DFT results

## TiNbPt2Si2 (Pmc21), superlattice with 1/1 periodicity
PET-OMat-S (machine-learned potential) results
θD from elastic constants: 384.4 K

## MnPtNi6 (P4/mmm), 1 + 1 superlattice
DFT (r2SCAN) results
remark: doubtful
θD from elastic constants: 440.7 K

## Ta5V5Cu2 (Pmmm), superlattice with 1/1 periodicity
DFT-PBEsol results
θD from elastic constants: 283.5 K

## Al2Si2SbP (Pc), superlattice with 2/2 periodicity
PET-MAD-S 1.6 (machine-learned potential) results
θD from elastic constants: 421.5 K

## Ba2Ca4SeTe5 (C2/m)
PET-OMAD-S+D3(BJ) (machine-learned potential) results
θD from elastic constants: 227.5 K

## V2CoNiSi2 (P-6m2), 1 + 1 superlattice
PET-OMat-S (machine-learned potential) results
θD from elastic constants: 495.6 K

## FeReAu2Ga4 (Pmm2), superlattice with 1/1 periodicity
PET-OMat-S (machine-learned potential) results
θD from elastic constants: 225.2 K

## NbMoAs2 (C2), superlattice with 3/3 periodicity
DFT (r2SCAN) results
θD from elastic constants: 452.1 K

## MgTiO3 (Cmcm)
SevenNet-0 (machine-learned potential) results
θD from elastic constants: 531.7 K
experimental value: MgTiO3 (R-3): Debye temperature = 687 K (from elastic constants, from the density and sound velocities measured by Liebermann)

## K2ScInO4 (P-3m1), superlattice with 1/1 periodicity
SevenNet-0 (machine-learned potential) results
θD from elastic constants: 449.4 K

## Ti6AlSn (P-6m2), superlattice with 1/1 periodicity
PET-MAD-S 1.6 (machine-learned potential) results
θD from elastic constants: 360.3 K

## HfZrTiAlN (Amm2), 1 + 1 superlattice
PET-OMat-S (machine-learned potential) results
θD from elastic constants: 444.6 K

## Sr4AgAuO4F2 (C2/m)
DFT-PBEsol results
θD from elastic constants: 197.2 K

## LaCuHg2 (Cmcm)
PET-MAD-S 1.6 (machine-learned potential) results
θD from elastic constants: 129.5 K

## BaSrAg4Al2 (Amm2), superlattice with 1/1 periodicity
PET-OMat-S (machine-learned potential) results
θD from elastic constants: 156.7 K

## LaCuHgAu (Amm2), superlattice with 1/1 periodicity
PET-MAD-S 1.6 (machine-learned potential) results
θD from elastic constants: 134.2 K

## Co4Pd (Immm)
MACE-MPA-0 (machine-learned potential) results
θD from elastic constants: 448.9 K

## Hf2RuRh (P4/mmm), superlattice with 1/1 periodicity
DFT-PBEsol results
θD from elastic constants: 286.0 K

## Rb2SrCaP2 (P-4m2)
BEEF-vdW results
θD from elastic constants: 190.0 K

## ScTaIr2Sb2 (Pmn21)
PET-MAD-S 1.6 (machine-learned potential) results
θD from elastic constants: 282.8 K

## Ba2Cu2BiAs (P-6m2), superlattice with 1/1 periodicity
PET-MAD-S 1.6 (machine-learned potential) results
θD from elastic constants: 219.5 K

## NbGeO4 (Cmmm), superlattice with 1/1 periodicity
MACE-MPA-0 (machine-learned potential) results
θD from elastic constants: 601.2 K

## Ta2MoWN2 (P4mm), 1 + 1 superlattice
PET-OMat-S (machine-learned potential) results
θD from elastic constants: 468.4 K

## K2Al2SeS3 (Cm)
PET-OMAD-S+D3(BJ) (machine-learned potential) results
θD from elastic constants: 424.0 K